DFT results

Calculations on K5CuP2 (R-3m) with r2SCAN+rVV10 yield a ΔHf of -0.40 eV per atom.
Calculations on monoclinic Ca₃Ga₃Si (No. 12) with r²SCAN yield a ΔHf of -0.50 eV per atom.
Calculations on RbCoSbCl6 (P312) with r2SCAN+U+rVV10 yield a ΔHf of -1.27 eV per atom.
With r²SCAN, we obtain for orthorhombic Sc₅Sb₃ (No. 62) a ΔHf of -0.97 eV per atom. As measured, it has a formation enthalpy of -763 kJ/mol (give or take 0.029, at 298 K, by direct synthesis calorimetry).
With r²SCAN, we obtain for Ti2NbIr (P42/mmc) a ΔHf of -0.60 eV per atom.
Calculations on monoclinic Hf₄Nb₂Al₃C₃ (No. 15) with r²SCAN yield a ΔHf of -0.73 eV per atom.
With r²SCAN, we obtain for Rb2Rh2US6 (C2/m) a ΔHf of -1.21 eV per atom.
With r²SCAN, we obtain for triclinic Bi₆CdNb₃O₁₈ (No. 1) a ΔHf of -1.90 eV per atom.